Calculated properties

Crystal & Symmetry & Case & Theory & Result & expt. \\
\hline
Mg$_3$Ir$_2$RhGa$_3$ & P-62m & (10-10) facet, 12.6 Å slab & PET-OMAD-S (machine-learned potential) & surface energy 1.61 J/m2 & - \\
Zr$_3$TiTa$_6$Si$_8$ & P1 & - & r2SCAN+SOC & density of states within about 0.4 eV of the Fermi level 0.350 states/eV per atom & - \\
4H-SiC & P63mc & - & HSE & volume 10.3 Å³/atom & SiC (R3m): volume 10.35 Å³/atom (diffraction) \\
HgZnS2 & Cm & (010) surface, 5.9 Å film & GGA-PBEsol & electron affinity 4.30 eV & - \\